2H-WSe2 (space group P63/mmc), +3% biaxial strain in the (0001) plane
functional: hybrid DFT (HSE06)
calculated smallest direct gap: 1.560 eV
experimental value: unstrained WSe2 (2H, P63/mmc): smallest direct gap = 1.71 eV (77 K, A exciton transition energy, exciton binding not added)

Cu2Sn (space group P-3m1, No. 164), at the lattice parameters of Cu2Al
functional: MS-PBEl
density of states within about 0.2 eV of the Fermi level: 0.290 states/eV per atom

Ba2AuCuP2 (space group P-6m2)
functional: r2SCAN+rVV10
density of states within about 0.2 eV of the Fermi level: 0.140 states/eV per atom

Cd2Be2SSe3 (space group Amm2, No. 38)
functional: DFT (r2SCAN)
lowest optical phonon at the zone centre (negative if imaginary): 44.85 cm⁻¹

Zr2MoN (space group Immm, No. 71)
functional: PET-MAD-S 1.6 (machine-learned potential)
lowest optical phonon at the zone centre (negative if imaginary): 139.1 cm⁻¹

MgCd3S2Te2 (space group Cm)
functional: DFT (r2SCAN)
calculated smallest direct gap: 1.341 eV

chalcopyrite CuGaTe2, uniaxial strain ε = +3% along [110]
functional: hybrid DFT (HSE06)
lattice constant a: 6.156 Å
lattice constant c: 11.84 Å
density: 5.755 g/cm³
mean distance to the nearest neighbour: 2.611 Å
shortest distance from Te to its first shell of neighbours: 2.600 Å
longest distance from Te to its first shell of neighbours: 2.660 Å
experimental value: unstrained CuGaTe2 (chalcopyrite, I-42d): a = 6.013, c = 11.93 Å (298 K), density = 5.99 g/cm³

LaLuCu2O2Te2 (space group P4mm, No. 99)
functional: hybrid DFT (HSE06)
calculated smallest direct gap: 2.139 eV

CaLaAsTe (space group R3m, No. 160)
functional: DFT-PBEsol
bulk modulus: 52 GPa

Rb2HfBr4I2 (space group C2/m, No. 12)
functional: DFT (r2SCAN)
static permittivity: 7

HfZr3Pd2 (space group P4mm), at 2 GPa
functional: SevenNet-0 (machine-learned potential)
volume: 20 Å³ per atom

B2AsP (space group P-4m2)
functional: DFT-PBEsol
transverse speed of sound in a polycrystal: 5.839 km/s
elastic Debye temperature: 821.2 K

Ru4GeSi3 (space group R3, No. 146)
functional: BEEF-vdW
energy of formation: -0.5 eV per atom

Sc5YN6 (space group Pmmm)
functional: DFT-PBEsol
energy of formation: -2.0 eV per atom

chalcopyrite MgSiP2 (space group I-42d, No. 122), uniaxial strain ε = +1% along [110]
functional: hybrid DFT (HSE06)
calculated band gap: 1.9 eV
experimental value: unstrained MgSiP2 (chalcopyrite, I-42d): band gap = 2.34 eV (UV-vis-NIR transmittance)

PdGeTe (space group F-43m, No. 216)
functional: DFT-PBEsol
elastic Debye temperature: 208.7 K

ScRhPdCd (space group F-43m), on the lattice of ScRhNiCd
functional: PBEsol+SOC
density of states within about 0.2 eV of the Fermi level: 0.531 states/eV per atom

HfZrGe2O8 (space group I-4m2, No. 119)
functional: DFT (LDA)
mean electronic relative permittivity: 4.366
long-wavelength refractive index (mean over directions): 2.090
birefringence (extraordinary less ordinary index): 0.099

GaAl2P2Sb (space group Imm2, No. 44)
functional: PET-OMAD-S (machine-learned potential)
bulk modulus: 70 GPa

Be2SSe (space group P-4m2, No. 115), +2% (100) biaxial strain
functional: DFT (r2SCAN)
lattice constant c: 5.118 Å
density: 3.284 g/cm³
mean distance to the nearest neighbour: 2.171 Å
shortest distance from Se to its first shell of neighbours: 2.224 Å
longest distance from Se to its first shell of neighbours: 2.249 Å
strain normal to the (100) plane: -0.841 %

InAl3N4 (space group Amm2, No. 38), +3% (001) biaxial strain
functional: DFT-PBEsol
energy relative to the unstrained cell: 13.53 meV/atom
mean in-plane stress, positive in tension: 6.034 GPa

InAl3PSb3 (space group R3m)
functional: DFT-PBEsol
remark: without LO-TO splitting
top optical phonon: 417 cm⁻¹

In3GaSb4 (space group R-3m)
functional: PET-OMat-S (machine-learned potential)
remark: without LO-TO splitting
top optical phonon: 113 cm⁻¹

Mg2AgInSe4 (space group I-42m, No. 121)
functional: DFT (r2SCAN)
lattice constant a: 6.076 Å
lattice constant c: 11.77 Å
density: 4.488 g/cm³
mean distance to the nearest neighbour: 2.591 Å
shortest distance from In to its first shell of neighbours: 2.597 Å
longest distance from In to its first shell of neighbours: 2.597 Å

Na2S3 (space group Fdd2, No. 43)
functional: PBE0-1/3
calculated band gap: 4.3 eV

TiMoS3Te (space group P3m1, No. 156)
functional: hybrid DFT (HSE06)
remark: doubtful: it includes the strain energy of another functional's geometry
energy of formation: -0.9 eV per atom

KIO3 (space group P63)
functional: optB88-vdW
volume: 21 Å³ per atom
experimental value: KIO3 (P1): volume = 17.76 Å³/atom (diffraction)

Ti2WPt (space group Fm-3m)
functional: hybrid DFT (HSE06)
remark: without LO-TO splitting
top optical phonon: 285 cm⁻¹

delafossite PdCoO2 (space group R-3m), +1.5% uniaxial strain along [1-100]
functional: HISS
remark: without LO-TO splitting
top optical phonon: 788 cm⁻¹
experimental value: unstrained PdCoO2 (delafossite, R-3m): highest zone-centre phonon = 730 cm⁻¹ (single crystal)

MgLaNi2P2 (space group P-3m1, No. 164)
functional: PET-OMat-S (machine-learned potential)
energy of formation: -0.9 eV per atom

Ga4AsP2Sb (space group I-4, No. 82)
functional: DFT-PBEsol
calculated band gap: 0.7 eV

Hf4ZnSnN2 (space group P-6m2, No. 187)
functional: hybrid DFT (HSE06)
calculated band gap: 0.0 eV